Computed values

Q: What does DFT-LDA give for Ti8Si2C3N3 [P-3m1] (remark: doubtful: it includes the strain energy of another functional's geometry)?
A: The formation enthalpy is -1.4 eV/atom.

As measured, ZrTiO4 (alloy, Pbcn) has a formation enthalpy of -2024 kJ/mol (298 K, oxide-melt solution calorimetry).
Q: What does DFT-LDA give for zirconium titanate (ZrTiO4) [P-421m] (remark: doubtful: it includes the strain energy of another functional's geometry)?
A: The formation enthalpy is -3.6 eV/atom.

Task: estimate the HSE result for MgCd3Zn2Te6 [Cm].
Answer: formation enthalpy -0.7 eV/atom

Measurements on MgS (Fm-3m) find a formation enthalpy of -84.39 kcal/mol (298 K).
Q: What does revTPSS give for magnesium sulphide (MgS) [P42/mnm] (remark: doubtful: it includes the strain energy of another functional's geometry)?
A: The formation enthalpy is -1.5 eV/atom.

Task: estimate the PET-MAD-S 1.6 (machine-learned potential) result for K4AgCl5 [I4].
Answer: formation enthalpy -1.9 eV/atom

Task: estimate the r²SCAN result for Ti4CN3 [P2/c].
Answer: formation enthalpy -1.8 eV/atom

Q: What does DFT-LDA give for SrIr2As2 [I4/mmm] (remark: doubtful: it includes the strain energy of another functional's geometry)?
A: The formation enthalpy is -0.6 eV/atom.

Task: estimate the SevenNet-0+D3(BJ) (machine-learned potential) result for a 2D sheet of Pd2GeO6 [C2/m] (1 layer).
Answer: formation enthalpy -0.7 eV/atom

Task: estimate the DFT-LDA result for YRh2Zn4 [P42/mnm] (remark: doubtful: it includes the strain energy of another functional's geometry).
Answer: formation enthalpy -0.4 eV/atom

Task: estimate the HSE result for ZrInSeS [R3m] (remark: doubtful: it includes the strain energy of another functional's geometry).
Answer: formation enthalpy -1.2 eV/atom

Q: What does HSE give for Ir5Rh4 [I4/mmm] (remark: doubtful: it includes the strain energy of another functional's geometry)?
A: The formation enthalpy is 0.0 eV/atom.

Q: What does DFT-LDA give for V3MoB4 [Pm] (remark: doubtful: it includes the strain energy of another functional's geometry)?
A: The formation enthalpy is -0.8 eV/atom.

Q: What does rVV10 give for Hf3VSe6Te2 [Pm]?
A: The formation enthalpy is -1.0 eV/atom.

Q: What does GGA-PBEsol give for Sr3Mg2Al4 [C2/m]?
A: The formation enthalpy is -0.1 eV/atom.

Task: estimate the r2SCAN+SOC result for Ag3Cu7 [P4mm] (remark: doubtful: it includes the strain energy of another functional's geometry).
Answer: formation enthalpy 0.1 eV/atom

Q: What does PET-OMat-S (machine-learned potential) give for La3Pt2NiIn3 [P-62m]?
A: The formation enthalpy is -0.8 eV/atom.

Q: What does GGA-PBEsol give for HfTi3V2Si4Ge2 [Pmm2]?
A: The formation enthalpy is -0.5 eV/atom.

Task: estimate the r²SCAN result for RbLi2SbBr6 [R-3] (remark: doubtful: it includes the strain energy of another functional's geometry).
Answer: formation enthalpy -1.5 eV/atom

Q: What does GGA-PBEsol give for VMo3Ga2C2 [P3m1]?
A: The formation enthalpy is -0.3 eV/atom.

Task: estimate the GGA-PBEsol result for Zr3RuRh2 [P-3m1].
Answer: formation enthalpy -0.7 eV/atom

Task: estimate the r²SCAN result for YGa4 [Imma].
Answer: formation enthalpy -0.4 eV/atom

Task: estimate the r2SCAN+D3(BJ) result for PtPdSe2S2 [C2/m].
Answer: formation enthalpy -0.4 eV/atom

Task: estimate the GGA-PBEsol result for MgNi2Sb [Fm-3m].
Answer: formation enthalpy -0.3 eV/atom

Task: estimate the SevenNet-l3i5 (machine-learned potential) result for CdBeZnHgTe4 [I-4].
Answer: formation enthalpy -0.4 eV/atom